* Si3C [C2/m], -0.75% equibiaxial strain in (001): PBEsol lattice parameter a 12.64 Å, length of lattice vector b 3.307 Å, lattice constant c 6.124 Å, theoretical density 2.757 g/cc, mean nearest-neighbour (NN) spacing 1.955 Å, shortest bond length from Si to its first coordination sphere 1.967 Å
* SrCaGe2Se4 [P2/m], +1.2% biaxial strain in the (001) plane: optB88-vdW mean atomic volume 26 A^3/atom
* skippenite (Bi2Se2Te) [R-3m], -1.5% biaxial strain in the (0001) plane: HSE06+D3(BJ) (remark: without LO-TO splitting) maximum zone-center phonon frequency (no LO-TO splitting) 187 cm-1 [observed: unstrained Bi2Se2Te (rhombohedral tetradymite-type, R-3m): highest zone-centre phonon = 159 cm⁻¹ (300 K, polarised micro-Raman)]
* Cu2CdSiS2Te2 [C2], [001] axis strained uniaxially by -2%: AM05+U energy relative to the unstrained structure 1.354 meV per atom, uniaxial tensile stress (negative in compression) -0.909 GPa